{"compound": "FeGe2", "space_group": "Fmmm", "method": "HISS", "volume [Å³/atom]": 15}
{"compound": "Ge4SF6", "space_group": "R3", "method": "LDA", "volume [Å³/atom]": 15}
{"compound": "CaGaAlSe2S2", "space_group": "P2_1", "system": "+1.6% equibiaxial strain in (010), other strain components zero", "method": "r2SCAN", "remark": "doubtful: two programs disagree under PBEsol", "shortest distance from Ga to its first shell of neighbours [Å]": 2.282}
{"compound": "PbSnSSe", "space_group": "R3m", "method": "r2SCAN+SOC", "volume [Å³/atom]": 27}
{"compound": "Au4Si", "space_group": "I-42m", "system": "[110] axis strained uniaxially by -1.5%", "method": "r2SCAN", "remark": "without LO-TO splitting", "highest zone-center phonon frequency [cm-1]": 317}
{"compound": "HgGa4As4Te", "space_group": "R3m", "method": "r2SCAN", "calculated band gap [eV]": 0.0}
{"compound": "Pt3Cd", "space_group": "Cmmm", "system": "on the lattice of Pt3In", "method": "HSE06", "calculated band gap [eV]": 0.0}
{"compound": "Hf6Sc2In", "space_group": "Immm", "method": "r2SCAN", "formation energy [eV/atom]": 0.0}
{"compound": "ZrTiTa2Mo6", "space_group": "Amm2", "system": "-1.5% biaxial strain in the (001) plane, other dimensions held", "method": "OFR2", "density of states within about 0.2 eV of the Fermi level [states/eV per atom]": 0.830}
{"compound": "BaIrRhC2", "space_group": "I-4m2", "method": "PET-OMat-S (machine-learned potential)", "remark": "without LO-TO splitting", "highest zone-center phonon frequency [cm-1]": 748}
{"compound": "Ti2IrNi3", "space_group": "R-3m", "method": "PBEsol", "remark": "without LO-TO splitting", "highest zone-center phonon frequency [cm-1]": 406}
{"compound": "Na2CdSnTe4", "space_group": "I-4", "method": "MACE-MPA-0 (machine-learned potential)", "shear modulus (Hill average) [GPa]": 5.14, "Young's modulus (Hill average) [GPa]": 14.00, "elastic constant C11 [GPa]": 29.66, "elastic constant C12 [GPa]": 14.44, "elastic constant C13 [GPa]": 16.13, "elastic constant C33 [GPa]": 15.47}
{"compound": "ZrTiSnS6", "space_group": "P3m1", "system": "+2% uniaxial strain along [11-20], other dimensions held", "method": "r2SCAN+D3(BJ)", "mean distance to the nearest neighbour [Å]": 2.515, "shortest distance from Zr to its first shell of neighbours [Å]": 2.544, "longest distance from Zr to its first shell of neighbours [Å]": 2.558}
{"compound": "TiNi2", "space_group": "Fd-3m", "method": "SevenNet-0 (machine-learned potential)", "formation energy [eV/atom]": -0.4}
{"compound": "V2MoN3", "space_group": "R32", "method": "vdW-DF-cx", "density of states within about 0.4 eV of the Fermi level [states/eV per atom]": 0.407}
{"compound": "NbTi2C2N", "space_group": "P3m1", "system": "fixed HfTi2C2N cell", "method": "LDA", "density of states within about 0.2 eV of the Fermi level [states/eV per atom]": 0.351}
{"compound": "Ag4SiGeSe6", "space_group": "Cm", "method": "HSE06", "calculated band gap [eV]": 0.2}
{"compound": "Al4Se3S2", "space_group": "C2/m", "system": "on the lattice of In4Se3S2", "method": "r2SCAN", "density of states within about 0.2 eV of the Fermi level [states/eV per atom]": 0.271}
{"compound": "AgAuInBS4", "space_group": "I-4", "method": "HSE06", "mean electron effective mass [m_e]": 0.18}
{"compound": "ZrVW4", "space_group": "F-43m", "system": "fixed ZrNbW4 cell", "method": "r2SCAN", "density of states within about 0.2 eV of the Fermi level [states/eV per atom]": 0.576, "Drude plasma energy (mean over directions) [eV]": 4.576, "resistivity times mean free path, ρλ (mean over directions) [10⁻¹⁶ Ω m²]": 13.17}
{"compound": "Zn2HgGe3As6", "space_group": "C2", "method": "HSEsol", "volume [Å³/atom]": 23}
{"compound": "TiZnAl", "space_group": "P-6m2", "method": "r2SCAN", "resistivity times mean free path, ρλ (in the basal plane) [10⁻¹⁶ Ω m²]": 42.80, "resistivity times mean free path, ρλ (along c) [10⁻¹⁶ Ω m²]": 8.762}
{"compound": "monoclinic Cu2GeS3", "space_group": "Cc", "system": "+1.5% biaxial strain in the (001) plane", "experiment": "unstrained Cu2GeS3 (Cc): band gap 1.59 eV (exciton photoluminescence)", "method": "vdW-DF-cx", "remark": "doubtful: the gap is so narrow that the bands may be crossed or inverted", "calculated band gap [eV]": 0.1}
{"compound": "CuAl3P2Se2", "space_group": "P-4m2", "method": "PBEsol", "hole mass (harmonic mean over directions) [m_e]": 0.509, "shear modulus (Hill average) [GPa]": 35.73, "Young's modulus (Hill average) [GPa]": 93.34, "elastic constant C11 [GPa]": 138.8, "elastic constant C12 [GPa]": 39.57}